Compound; Symmetry; System; Functional; Remark; Result; experiment
GeN4SiSn; Pm; -; PBE0@PBE; -; theoretical VBM–CBM gap 3.61 eV; -
Co2IrTa; P4/mmm; -; revPBE; -; formation enthalpy -0.38 eV per atom; -
Be3Cd2Zn2S7; R3m; -; MACE-MPA-0+D3(BJ) (machine-learned potential); -; mean atomic volume 18.4 Å^3/atom; -
aluminum oxide (Al2O3); R3m; -; DFT (PBE); -; lowest q = 0 optical phonon frequency ν_opt (minus sign if imaginary) 218.4 1/cm; -
Se4SiZr; P-4m2; under 1 GPa pressure; DFT (PBEsol); -; "a-axis length 4.398 Å; length of lattice vector c 6.813 Å; ρ 5.484 g cm⁻³; nearest-neighbor distance averaged over all atoms 2.534 Å; minimum first-shell coordination distance d_min of Se 2.505 Å; longest Se–neighbour distance in the first coordination sphere 2.563 Å"; -
Ba2N2Zn; I4/mmm; -; DFT (LDA); without LO-TO splitting; top zone-centre optical mode 655 1/cm; -
matlockite-type SrFCl; P4/nmm; -1.2% biaxial strain in the (001) plane; DFT (PBEsol); -; εzz (z normal to the (001) plane) 1.325 %; -
Sn2GeTe3; P-3m1; -; DFT (PBE); -; "a-axis length 4.429 Å; length of lattice vector c 10.87 Å; ρ 6.229 g cm⁻³; nearest-neighbor distance averaged over all atoms 3.111 Å"; -
ordered InGa0.5Al0.5S3; P-6m2; under 0.5 GPa pressure; HSE06@PBE; -; theoretical VBM–CBM gap 1.23 eV; -
NbMn2; P63/mmc; -; DFT (PBEsol); -; formation enthalpy -0.20 eV per atom; formation enthalpy = -45.2 kJ/mol (at 298 K, by drop calorimetry)
Ge5Si; P3m1; -1% biaxial strain parallel to (0001); DFT (PBEsol); -; mean atomic volume 22.1 Å^3/atom; -
fcc Ir; Fm-3m; -; vdW-DF-C09; -; "C44 270.1 GPa; ν_VRH 0.242; longitudinal wave velocity of the polycrystalline aggregate 5.447 km/s; polycrystalline shear wave velocity 3.178 km/s; elastic-constant Debye temperature TD 433.6 K"; C44 = 256 GPa (single crystal, 300 K), Poisson's ratio = 0.26 (fcc, 298 K, annealed), longitudinal speed of sound = 5.444 km/s (298 K, quasi-isotropic), transverse speed of sound = 3050 m/s (fcc), Debye temperature = 425 K (fcc, 0 K)
LiF; Fm-3m; -; DFT (LDA); -; "ρ 2.879 g cm⁻³; nearest-neighbor distance averaged over all atoms 1.956 Å; a-axis length 3.912 Å; ⟨dNN⟩ (Li site, 6-fold coordination) 1.956 Å"; density = 2.63 g/cm³ (cubic), a = 4.027 Å
cadmium sulphide (CdS); P6_3mc; -1.5% uniaxial strain parallel to [0001]; HSE06@PBE; -; theoretical VBM–CBM gap 2.04 eV; unstrained CdS (hexagonal): band gap = 2.5 eV (direct, bulk)
InGaSb2; P3m1; -; PBEsol+D3(BJ); doubtful; "C44 19.77 GPa; ν_VRH 0.300; empirically predicted hardness HV 3.548 GPa; longitudinal wave velocity of the polycrystalline aggregate 3.792 km/s; polycrystalline shear wave velocity 2.025 km/s; elastic-constant Debye temperature TD 214.4 K"; -
Hg3OTe5Zn3; P3m1; -; MACE-MPA-0+D3(BJ) (machine-learned potential); -; lowest q = 0 optical phonon frequency ν_opt (minus sign if imaginary) -227.9 1/cm; -
ruthenium tetroxide (RuO4); C2/c; under 2 GPa pressure; PET-OMat-S+D3(BJ) (machine-learned potential); -; mean atomic volume 14.1 Å^3/atom; -
B2NP; C2/m; under 1.5 GPa pressure; PBE+D3(BJ); -; mean atomic volume 11.5 Å^3/atom; -
C2SiTi; R3m; -; DFT (PBEsol); -; mean atomic volume 11.6 Å^3/atom; -
Al2PAs; R3m; -; DFT (PBEsol); -; electron effective mass 0.32 m_0; -
ScAlN2; P4/mmm; +1.5% biaxial strain in the (100) plane; DFT (PBE); doubtful; "lowest q = 0 optical phonon frequency ν_opt (minus sign if imaginary) -35.89 1/cm; average electronic part of the relative permittivity 9.214; direction-averaged n(0) 3.035"; -
GaAlS3; C2/m; -; PW91; -; theoretical minimum vertical band gap 1.190 eV; -
CuK2O7V2; P-42_1m; -; PBE+U; -; magnetization M 0.08 μB per atom; -
AlN; F-43m; -; TPSS; -; bulk modulus K 201 GPa; AlN (wurtzite, P63mc): bulk modulus = 208 GPa (powder, high-pressure XRD)
Co3Ir3MoTa; Amm2; +1.5% biaxial strain parallel to (010); DFT (PBEsol); -; "longest Co–neighbour distance in the first coordination sphere 2.811 Å; εzz (z normal to the (010) plane) -0.984 %"; -
VCoSi; F-43m; -3% biaxial strain in the (001) plane; DFT (PBEsol); -; lowest q = 0 optical phonon frequency ν_opt (minus sign if imaginary) 298.3 1/cm; -
PbZrO3; Pnma; -; DFT (r2SCAN); -; total-energy difference E − E_Pm-3m -44.80 meV/atom; -
NbO4Sb; P2_1/c; P-1 starting geometry; DFT (PBEsol); -; theoretical VBM–CBM gap 2.09 eV; NbO4Sb (Pna21): band gap = 3.12 eV (powder)
SSeV; P-6m2; -; DFT (r2SCAN); -; "D(E) averaged from about 0.4 eV below to about 0.4 eV above EF 0.219 states/eV per atom; spin polarization near EF -20.31 %; largest atomic spin magnetic moment 0.961 μ_B"; -
NbS8W3; P-6m2; +3% biaxial (0001) strain at constant perpendicular cell length; PBE+D3(BJ); -; "nearest-neighbor distance averaged over all atoms 2.443 Å; minimum first-shell coordination distance d_min of W 2.436 Å; longest W–neighbour distance in the first coordination sphere 2.437 Å"; -
CdMoO6Te; P-42_1m; -; r²SCAN+rVV10; -; lowest q = 0 optical phonon frequency ν_opt (minus sign if imaginary) 46.04 1/cm; -
C5NbSi4; P3m1; -; DFT (PBE); -; "ρ 3.902 g cm⁻³; nearest-neighbor distance averaged over all atoms 1.920 Å; a-axis length 3.147 Å; length of lattice vector c 13.16 Å; ⟨dNN⟩ (Nb site, 4-fold coordination) 2.077 Å"; -